DFT results

1. Ge5Si2C (P3m1), -0.5% biaxial strain in the (0001) plane: GFN1-xTB (tight binding) volume 21 Å³/atom
2. gadolinium antimonide (GdSb) (I4/mmm): SevenNet-l3i5 (machine-learned potential) volume 31 Å³/atom; vs experiment: GdSb (Fm-3m): volume 30.04 Å³/atom (diffraction)
3. strontium zirconium ruthenium oxide (Sr$_{2}$ZrRuO$_{6}$) (I4/m), biaxial ε$_{∥}$ = +4.5%, (001) plane: DFT-PBEsol volume 14 Å³/atom
4. Si3GeSn2 (Imm2), +1.5% uniaxial strain along [010]: DFT-PBE volume 26 Å³/atom
5. SiSn (R3m): DFT-PBEsol volume 27 Å³/atom
6. hafnium zirconium oxide (Hf$_{3}$ZrO$_{8}$) (P$\bar{4}$2m), biaxial ε$_{∥}$ = -1.2%, (001) plane: DFT-r2SCAN volume 11 Å³/atom
7. potassium silver selenide (K$_{5}$AgSe$_{3}$) (P$\bar{6}$2m): DFT-PBEsol volume 36 Å³/atom
8. indium sulfide (InS) (P6$_{3}$mc): DFT-r2SCAN volume 28 Å³/atom; vs experiment: InS (Pnnm): volume 23.29 Å³/atom (diffraction)